DFT results

* AgPd3Hf2 (space group P4mm, No. 99): PET-OMat-S (machine-learned potential) Voigt–Reuss–Hill shear modulus 47.74 GPa, VRH Young's modulus 128.8 GPa, c11 176.2 GPa, c12 148.2 GPa, c13 101.5 GPa, c33 228.1 GPa
* ZnCu2GeTe2Se2 (space group P1, No. 1): SevenNet-l3i5 (machine-learned potential) mean atomic volume 25.1 Å³ per atom
* orthorhombic copper zinc silicon sulfide, +1.5% isotropic strain within the (001) plane: r2SCAN static dielectric constant 9.0
* BiEr2Te (space group R-3m, No. 166): AM05+U magnetization M 1.37 μ_B/atom
* Ga7N2P5 (space group R3m, No. 160): r2SCAN ΔH_f -0.35 eV per atom
* KCN (space group Pmmn), +2.25% shear strain between [001] and [100]: LDA average ε_∞ 2.112, mean long-wavelength refractive index 1.453; vs observed: unstrained KCN (Fm-3m): refractive index = 1.41 (single crystal, at 589 nm, 298 K)
* tetragonal zircon BiVO4 (space group I41/amd): r2SCAN (remark: without LO-TO splitting) ω_max(Γ) 877 1/cm; vs observed: highest zone-centre phonon = 858 cm⁻¹ (Raman)
* Hg2Be3Se3Te2 (space group Cm, No. 8): PBEsol hole effective mass (harmonic mean over directions) 0.478 m_0
* PdNiNb (space group I4mm, No. 107): HSE06 mean atomic volume 14.4 Å³ per atom
* Al2InBN4 (space group P-42m, No. 111), P = 2.5 GPa: r2SCAN50 calculated smallest direct gap 6.328 eV
* ZnMg5Se2Te4 (space group P3m1, No. 156): r2SCAN+SOC ΔH_f -1.08 eV per atom
* B3 zinc oxide: PBEsol mean atomic volume 11.8 Å³ per atom; vs observed: ZnO (P63mc): volume = 11.80 Å³/atom (diffraction)
* Ta2NbC3 (space group Amm2): HSE06 density of states within about 0.4 eV of the Fermi energy 0.572 states/eV per atom
* CaSb2TiO6 (space group R3, No. 146): PBEsol a-axis length 5.777 Å, cell length c 14.97 Å, volumetric mass density 4.921 g cm⁻³, average distance from each atom to its closest neighbor 1.995 Å
* Hf3Si5 (space group P-62m, No. 189): MACE-MPA-0 (machine-learned potential) mean atomic volume 16.6 Å³ per atom
* AlInScHf (space group I4/mmm, No. 139): HSE06 (remark: without LO-TO splitting) ω_max(Γ) 302 1/cm
* Li3NbS3Te (space group R3m): r2SCAN mean atomic volume 29.5 Å³ per atom
* BaRuGa3 (space group I4mm): LAK ΔH_f -0.33 eV per atom
* wurtzite cadmium selenide: PBEsol Voigt–Reuss–Hill shear modulus 14.79 GPa, VRH Young's modulus 40.54 GPa, c11 72.95 GPa, c12 44.48 GPa, c13 38.00 GPa; vs observed: shear modulus = 15.3 GPa, Young's modulus = 42.17 GPa (polycrystal, 295 K, from pulse-echo speeds of sound), C11 = 74 GPa (single crystal, 298 K), C12 = 45.2 GPa (single crystal, 298 K), C13 = 38.9 GPa (hexagonal, single crystal, 298 K)
* rutile SnO2 (space group P42/mnm), +1.2% uniaxial strain along [001]: rigid-ion Morse (force field) elastic strain energy 1.848 meV/atom, uniaxial stress (tension positive) 4.108 GPa
* cobalt digermanide (CoGe2) (space group Fm-3m, No. 225): SCAN+rVV10 ΔH_f -0.17 eV per atom
* NbCrVC3 (space group C2, No. 5): PBEsol a-axis length 5.208 Å, lattice constant b 8.891 Å, cell length c 2.999 Å, volumetric mass density 6.785 g cm⁻³, average distance from each atom to its closest neighbor 2.069 Å, average bond length from Cr to its 6 closest atoms 2.093 Å
* Al3AgSb2Te2 (space group P-4m2, No. 115): MGGAC hole effective mass (harmonic mean over directions) 0.406 m_0
* antiperovskite InNi3N: rMS-RPBEl mean atomic volume 11.4 Å³ per atom
* CaO3 (space group Aea2), +1% biaxial strain in the (001) plane: PBE0 calculated energy gap 5.35 eV
* InTi2N MAX phase: OFR2 mean atomic volume 14.1 Å³ per atom
* aluminum monotelluride (AlTe) (space group R3m, No. 160), P = 8 GPa: r2SCAN+D3(BJ) a-axis length 3.893 Å, cell length c 23.84 Å, volumetric mass density 4.920 g cm⁻³, average distance from each atom to its closest neighbor 2.529 Å, shortest Al–X distance (X in the first shell) 2.468 Å, maximum first-shell Al–neighbour separation r_max 2.592 Å
* Rh5Cu (space group P4/mmm), at 4 GPa: SG4 mean atomic volume 13.0 Å³ per atom
* Sn2YAg (space group P4/mmm, No. 123), fixed MgYSn2 cell: HSE06 calculated energy gap 0.00 eV
* ordered Cd0.25Hg0.25Zn0.5Se (space group Cm, No. 8), -2% strain applied along the [100] axis: r2SCAN mean atomic volume 25.6 Å³ per atom
* cobalt mononitride (CoN) (space group F-43m, No. 216): PBEsol+DMFT largest lasting magnetic moment of any d shell in the paramagnetic regime 0.293 μ_B, maximum short-time (τ = 0) d-shell moment 1.639 μ_B, quasi-particle mass in units of the bare band mass 1.458
* SnSrS3 (space group C2/m, No. 12): PBEsol frequency of the lowest Γ-point optical mode (negative values denote imaginary frequencies) -52.28 1/cm